compound & symmetry & measured & method & remark & E$_{f}$ [eV/atom] \\
\hline
SnSi$_{6}$CGe$_{6}$ & R3m & - & MACE-MPA-0 (machine-learned potential) & - & 0.22 \\
1T-SnSe$_{2}$ & P$\bar{3}$m1 & formation enthalpy -120 kJ/mol, or -0.43 eV/atom (298 K, thermochemical tables) & AM05 & doubtful: it includes the strain energy of another functional's geometry & -0.38 \\
Hf2TiWNi2Si6 & Cm & - & SevenNet-0 (machine-learned potential) & - & -0.49 \\
CoRuNi16 & C2/m & - & r2SCAN & doubtful: it includes the strain energy of another functional's geometry & 0.02 \\